DFT results

Within PBE, In₂B₃N₃Sb₂ [#8] (external pressure of 5 GPa) is found to have a density of states within about 0.2 eV of the Fermi level of 0.233 states/eV per atom.
Within Stillinger-Weber (force field), Zn₃Cd₂Se₄Te [#44] (biaxial ε_∥ = -3%, (001) plane) is found to have an energy relative to the unstrained cell of 15.33 meV/atom and a mean in-plane stress, positive in tension of -3.241 GPa.
Cd₅S₄Se [#44] (uniaxial strain ε = -2.4% along [001]) was studied in PBEsol, where its lattice constant a equals 4.203 Å, its lattice constant b equals 21.02 Å, its lattice constant c equals 5.738 Å, its density equals 5.039 g/cm³, its mean distance to the nearest neighbour equals 2.532 Å and its shortest distance from Se to its first shell of neighbours equals 2.615 Å.
blue gold (In₂Au) was studied in r²SCAN+D4, where its density of states within about 0.2 eV of the Fermi level equals 0.332 states/eV per atom, its mean Fermi velocity equals 11.97 10⁵ m/s, its shear modulus (Hill average) equals 22.90 GPa, its Young's modulus (Hill average) equals 62.17 GPa, its elastic constant C11 equals 97.49 GPa and its elastic constant C12 equals 60.20 GPa.
Mo₂S₂TeSe [#156] was studied in LDA, where its calculated band gap equals 0.2 eV.
Within LDA, TiPS₃ [#148] (in the TiPSe₃ lattice) is found to have a net moment of 0.0 μB per atom.
Within LAK, Al₂PN [#115] (remark: doubtful: so small a gap may close between the k-points) is found to have a calculated band gap of 0.1 eV.
Zr₃GeO₈ [#121] was studied in MACE-MPA-0 (machine-learned potential), where its volume equals 11 Å³ per atom. Experimentally, it has a volume of 10.91 Å³/atom (diffraction).
ZrPbSr₂O₆ [#225] was studied in PBEsol, where its energy of formation equals -2.5 eV per atom.
Within PBE, Nb₂CN [#47] (uniaxial strain ε = +1.5% along [010]) is found to have a volume of 11 Å³ per atom.
MgP2Mo2O10 [P1] was studied in r²SCAN (remark: doubtful: it includes the strain energy of another functional's geometry), where its energy of formation equals -2.4 eV per atom.
Within rSCAN, β-Li3PO4 [Pmn21] (+2.4% uniaxial strain along [001], other dimensions held) is found to have a calculated smallest direct gap of 6.458 eV. Experimentally, unstrained Li3PO4 (Pnma) has an optical gap of 8.37 eV (single crystal, 78 K, optical absorption edge at K = 100 cm-1).
rock salt yttrium antimonide was studied in AM05, where its volume equals 29 Å³ per atom. Measurements on it find a volume of 29.28 Å³/atom (diffraction).
Within r²SCAN, PtMoSi [#216] is found to have an energy of formation of 0.0 eV per atom.
β′-ZnAg [#221] (uniaxial strain ε = -1% along [111]) was studied in r²SCAN, where its volume equals 15 Å³ per atom. In the lab, unstrained ZnAg (Pm-3m) shows a volume of 15.72 Å³/atom (diffraction).
Within PBEsol, InGaAl2O6 [R3] (-3.6% biaxial strain in the (10-10) plane, other dimensions held) (remark: doubtful) is found to have a hole mass (harmonic mean over directions) of 1.569 m_e.
Within PBE+D3(BJ), In3GaSe4 [P3m1] is found to have a lowest optical phonon at the zone centre (negative if imaginary) of 19.98 cm⁻¹.
Ru₄NbTaTi₂ [#123] was studied in PET-OMAD-S (machine-learned potential), where its volume equals 15 Å³ per atom.
Within SevenNet-l3i5 (machine-learned potential), LuTaO₄ (lutetium tantalate) [#115] (external pressure of 2.5 GPa) is found to have a volume of 11 Å³ per atom. Experiment gives LuTaO4 (P2/c) at ambient pressure a volume of 11.92 Å³/atom (diffraction).
Within PBE, Co2Ir2NiCu3 [P1] is found to have a volume of 12 Å³ per atom.
Within r²SCAN+rVV10, a sheet of InGaTe2 is found to have a mean electron mass of 0.29 electron masses.
Cu₂Ni [#225] was studied in r²SCAN+rVV10, where its volume equals 13 Å³ per atom.
Within revPBE, rock salt strontium telluride is found to have a volume of 39 Å³ per atom.
Within PBEsol, BaSeTe [Cc] is found to have a volume of 36 Å³ per atom.